DFT results

HSE06 hybrid DFT run on BiGaO3 [Cm] finished: atomic volume = 13.2 Å³ per atom
HSE06 hybrid DFT run on TiFeO3 [R3c] finished: atomic volume = 10.4 Å³ per atom; vs lab value: TiFeO3 (R-3): volume = 10.53 Å³/atom (diffraction)
r2SCAN meta-GGA run on Sr3Sc4O9 [R3] finished: atomic volume = 13.7 Å³ per atom
DFT (PBEsol) run on Pb4CGe3 [P-4m2] finished: atomic volume = 28.0 Å³ per atom
HSE12s run on Ti3C [Cmcm] finished: atomic volume = 13.1 Å³ per atom
HSE06 hybrid DFT run on HgCu2SiS2Se2 [Fmm2] finished: atomic volume = 21.1 Å³ per atom
PET-MAD-S 1.6 (machine-learned potential) run on matlockite (PbFCl) [P4/nmm] finished: atomic volume = 20.5 Å³ per atom; vs lab value: volume = 20.32 Å³/atom (diffraction)
HSE06+D3(BJ) run on Hf2SSe2Te [P3m1] finished: atomic volume = 24.1 Å³ per atom
DFT (PBEsol) run on Sr2PtPd3 [R-3m], (10-10) biaxial strain, ε = -1.6% finished: atomic volume = 19.2 Å³ per atom
HSE06 hybrid DFT run on CaLiAs [I4/mmm] finished: atomic volume = 21.9 Å³ per atom
DFT-LDA run on PbF4 [I4/mmm], +1% biaxial strain in the (001) plane finished: atomic volume = 13.4 Å³ per atom; vs lab value: unstrained PbF4 (I4/mmm): volume = 14.48 Å³/atom (diffraction)
DFT (PBEsol) run on FePTe [P21/c] finished: atomic volume = 16.1 Å³ per atom
SG4 run on GaAlN2 [P-4m2] finished: atomic volume = 10.9 Å³ per atom
mBEEF run on AuCu [P-6m2] finished: atomic volume = 14.5 Å³ per atom; vs lab value: AuCu (P4/mmm): volume = 14.39 Å³/atom (diffraction)
SCAN+rVV10 run on TiRhPdCu [Pmmm] finished: atomic volume = 13.5 Å³ per atom
HISS+SOC run on L10 PdCu [P4/mmm] finished: atomic volume = 13.5 Å³ per atom; vs lab value: PdCu (Pm-3m): volume = 13.34 Å³/atom (diffraction)